Compound  Space group  Case  experimental value  Theory  Result
c-BP  -  -  volume 11.77 Å³/atom (diffraction)  GFN1-xTB (tight binding)  volume 12 Å³/atom
Mn4C  Pm-3m  neutral Mn vacancy (14-fold site), 40-atom cell  -  r2SCAN  density of states within about 0.4 eV of the Fermi level 0.747 states/eV per atom; spin polarisation near the Fermi level -29.19 %